DFT results

## Cd4AsPCl2 (space group P1)
rev-vdW-DF2 results
E − E(Pm order, 46% unlike pairs): -41.59 meV atom⁻¹

## orthorhombic tantalum sulfide (TaS) (space group Pnma, #62)
GGA-PBE results
ΔE_f: -0.69 eV per atom

## orthorhombic vanadium boride (V₃B₄) (space group Immm, #71), (010) in-plane biaxial strain of +1%
r2SCAN meta-GGA results
calculated band-gap energy: 0.00 eV

## monoclinic titanium hafnium molybdenum carbide (Ti₂HfMoC₄) (space group P2/m, #10)
optB86b-vdW results
volume per atom: 10.7 Å^3/atom

## D022 VPt₃, uniaxial strain ε = -2% along [110]
GGA-PBEsol results
net spin moment: 0.13 μB/atom
experiment: unstrained VPt3 (I4/mmm): saturation moment per atom = 0.025 μB (4.2 K, high-field magnetization to 150 kOe)

## orthorhombic hafnium oxide (HfO₂) (space group Pca2₁, #29)
SevenNet-l3i5 (machine-learned potential) results
volume per atom: 11.3 Å^3/atom
experiment: HfO2 (P21/c): volume = 11.53 Å³/atom (diffraction)

## cubic iridium nitride (Ir₂N) (space group Fm3̄m, #225)
GGA-PBEsol results
electronic density of states near the Fermi level (within about 0.2 eV): 0.636 states/eV per atom
mean magnitude of the group velocity on the Fermi surface: 5.601 10⁵ m/s
directionally averaged bare plasma frequency: 7.032 eV
directionally averaged resistivity–mean free path product: 6.650 10⁻¹⁶ Ω m²

## YAlO3 (space group R-3c), started as R3c
GW (G₀W₀@PBEsol) results
calculated band-gap energy: 7.26 eV

## SnSiO4 (space group C2221)
HSE06@PBE results
calculated band-gap energy: 4.73 eV

## Al3AsSb2 (space group Imm2), -1% biaxial strain in the (001) plane
MS2 results
calculated E_g (direct): 1.492 eV

## monoclinic ordered Al₀.₇₅In₀.₂₅N (space group Cm, #8), uniaxial strain ε = -1.5% along [010]
r2SCAN meta-GGA results
cell length a: 11.81 angstrom
length of lattice vector b: 3.154 angstrom
cell parameter along the c axis: 5.600 angstrom
D_calc: 4.536 g/cm³
average nearest-neighbor distance: 1.911 angstrom
smallest first-neighbour distance of indium: 2.079 angstrom

## monoclinic MgSiO₃ (space group C2/m, #12)
r²SCAN+D3(BJ) results
remark: doubtful: it includes the strain energy of another functional's geometry
ΔE_f: -3.11 eV per atom
experiment: MgSiO3 (enstatite, Pbca): formation enthalpy = -1548.9 kJ/mol (298 K)

## cubic potassium scandium iodide (K₃ScI₆) (space group Fm3̄m, #225)
GGA-PBE results
ΔE_f: -1.43 eV per atom

## Zn3S2Te (space group I-4m2), -3% biaxial strain in the (001) plane
r2SCAN meta-GGA results
lowest ω_opt(Γ) (< 0 if imaginary): 60.40 cm-1

## trigonal intermetallic MgAg (space group P3m1, #156)
DFT-LDA results
remark: doubtful
electronic density of states near the Fermi level (within about 0.4 eV): 0.322 states/eV per atom

## tetragonal Al₄NPAs₂ (space group I4̄, #82)
MACE-MPA-0+D3(BJ) (machine-learned potential) results
lowest ω_opt(Γ) (< 0 if imaginary): 112.5 cm-1